Simulation summary

[r²SCAN+D3(BJ)] SnGeSSe3 in P21/m, +3% biaxial strain in the (100) plane: average volume per atom = 24.6 Å^3/atom
[PET-OMAD-S+D3(BJ) (machine-learned potential)] Ta2SnO6 in C2/c, +2% uniaxial strain along [010]: average volume per atom = 12.6 Å^3/atom [observed: unstrained Ta2SnO6 (Cc): volume = 12.85 Å³/atom (diffraction)]
[PBE+U] EuCrSb3 in Pbcm: average volume per atom = 26.1 Å^3/atom
[PBEsol] CoCu3Al2 in P4mm: average volume per atom = 11.9 Å^3/atom